Computed values

| Compound | Symmetry | Functional | Remark | Result | lab value |
|---|---|---|---|---|---|
| SnZrS3 | P21/m | r²SCAN+rVV10 shifted to the HSE06 gap | - | refractive index at long wavelengths 3.25; electronic permittivity 10.6; refractive index at 589 nm 4.05; birefringence at long wavelengths 0.806; birefringence at 589 nm 2.276; onset of direct absorption at 1 per μm 0.84 eV | - |
| In2Sc6BO | Fm-3m | r²SCAN | - | bulk modulus 94 GPa | - |
| Bi4InAg3Ba2 | P-4m2 | r²SCAN+rVV10 | - | colour CIELAB (L*) 75; colour CIELAB (a*) 0.00; colour CIELAB (b*) -1; colour CIELAB (C*) 1 | - |
| BiCaO3 | C2/c | r²SCAN | - | hole mass (along b) 1.8 m_e; hole mass (at 15° from the normal to the bc plane) 2.7 m_e; hole mass (at 15° from c) 3.9 m_e | - |
| Na3ReO6H2 | P21/m | r²SCAN shifted to the HSE06 gap | - | refractive index at long wavelengths 1.85; electronic permittivity 3.42; refractive index at 589 nm 1.91; birefringence at long wavelengths 0.137; birefringence at 589 nm 0.151; Abbe number 21 | - |
| MnFe3 | I4/mmm | r²SCAN | - | mean Bader basin volume (Mn) 11.6 Å³; mean Bader basin volume (Fe) 12.5 Å³ | - |
| Cu2EuPbF8 | I422 | r²SCAN | - | site moments (Eu) 6.32 μB; site moments (Cu) -0.59 μB; site moments (F) -0.04 μB | - |
| MoTmO4 | C2/c | r²SCAN+U | 4f levels left out | energy above hull 0.0 meV/atom; density 7.75 g/cm³; net moment without 4f moments 0.00 μB per formula unit | - |
| Ir5B4 | P63/mmc | r²SCAN | - | shear modulus 105 GPa; Young's modulus 284 GPa; Poisson ratio 0.35; density 16.7 g/cm³; hydrostatic bulk modulus 315 GPa; universal anisotropy index 1.4 | Ir5B4 (I41/a): bulk modulus 310 GPa (powder, synchrotron XRD in diamond anvil cell) |
| RhFe7 | Im-3m | r²SCAN | - | absorption of a small sphere in water (400 to 700 nm) 14 μm²/μm³; absorption of a small sphere in water (700 to 1350 nm) 5.5 μm²/μm³ | - |
| Zn2MgCaO4 | I-42m | r²SCAN shifted to the HSE06 gap | - | refractive index at 589 nm (across c) 1.87; refractive index at 589 nm (along c) 1.85 | - |
| SnPdCa | P-62m | r²SCAN | - | nearest neighbours (Pd–Sn) 2.82 Å; nearest neighbours (Ca–Pd) 3.03 Å | - |
| HfY2Ge2 | P4/mbm | r²SCAN | - | mean Bader charge (Y) 1.56 e; mean Bader charge (Hf) 0.62 e; mean Bader charge (Ge) -1.87 e | - |
| Sc2HfP3 | C2/m | r²SCAN | - | absorption of a small sphere in water (400 to 700 nm) 12 μm²/μm³; absorption of a small sphere in water (700 to 1350 nm) 12 μm²/μm³ | - |
| CrSbF10 | P21/c | r²SCAN+U+rVV10 shifted to the HSE06 gap | - | refractive index at long wavelengths 1.62; electronic permittivity 2.63; refractive index at 589 nm 1.65; birefringence at long wavelengths 0.095; birefringence at 589 nm 0.106; Abbe number 27 | - |
| UScSe4 | P2/m | r²SCAN+rVV10 | - | energy above hull 56 meV/atom; cohesive energy 5.06 eV/atom; density 5.98 g/cm³; formation energy with spin-orbit coupling -1.571 eV/atom | - |
| Tl2Cu2US4 | C2/m | r²SCAN | - | computed band gap 0.37 eV | - |
| Y3Sb2Se | P-3m1 | r²SCAN+rVV10 | - | states at the Fermi level 0.28 per eV per atom | - |
| Rb6GeCl8 | R-3 | r²SCAN+rVV10 | - | mean electron effective mass 3.30 electron masses | - |
| InPdMg2 | P4/mmm | r²SCAN | - | interband ε2 (0.5 eV) 68; interband ε2 (0.75 eV) 46; interband ε2 (1 eV) 41; interband ε2 (1.25 eV) 45; interband ε2 (1.5 eV) 38; interband ε2 (2 eV) 13 | - |
| IrPtSn4 | P4/mmm | r²SCAN | - | computed band gap with spin-orbit coupling 0.00 eV | - |
| Pt3RhNi2 | P4/mmm | r²SCAN | - | resistivity times mean free path along worst axis 8.78 ×10⁻¹⁶ Ω m²; spin polarisation of current 12 % | - |
| In3ErTb2Te6 | C2/m | HSE06 | 4f levels left out | computed band gap 0.17 eV | - |
| GaPt2YSi | P4/nmm | r²SCAN | - | mean Bader charge (Y) 1.84 e; mean Bader charge (Pt) -1.65 e; mean Bader charge (Ga) 0.40 e; mean Bader charge (Si) 1.06 e | - |
| Al2Ir2Fe2TaTi | P-4m2 | r²SCAN | - | electrons per atom (filled shells, Ti 3d) 2.8; band centre from the Fermi level (filled shells, Ti 3d) -2.65 eV; electrons per atom (filled shells, Ta 5d) 3.9; band centre from the Fermi level (filled shells, Ta 5d) -3.64 eV; electrons per atom (filled shells, Fe 3d) 7.0; band centre from the Fermi level (filled shells, Fe 3d) -1.70 eV | - |
| Pa2Ac3N5S2 | I4/mmm | r²SCAN | - | formation energy -1.97 eV per atom | - |
| TaPd6Pt | I4/mmm | r²SCAN | - | resistivity times mean free path along worst axis 21.9 ×10⁻¹⁶ Ω m² | - |
| MoScBa2O6 | P42/mnm | r²SCAN+U | - | electrons per atom (filled shells, O 2p) 5.0; band centre from the valence band top (filled shells, O 2p) -3.46 eV | - |
| TaScBiO6 | P42nm | r²SCAN | - | nearest neighbours (Ta–O) 1.96 Å; nearest neighbours (Sc–O) 2.10 Å; nearest neighbours (Bi–O) 2.20 Å | - |
| Zn5Pt6Ge | Immm | r²SCAN | - | resistivity times mean free path along worst axis 19.0 ×10⁻¹⁶ Ω m² | - |
| Sr2Pt2Au | C2/c | r²SCAN | - | electrons per atom (filled shells, Pt 5d) 9.4; band centre from the Fermi level (filled shells, Pt 5d) -2.74 eV; electrons per atom (filled shells, Au 5d) 9.8; band centre from the Fermi level (filled shells, Au 5d) -4.51 eV | - |
| Ga2YLa | Fm-3m | r²SCAN | - | absorption of a small sphere in water (400 to 700 nm) 14 μm²/μm³; absorption of a small sphere in water (700 to 1350 nm) 2.9 μm²/μm³ | - |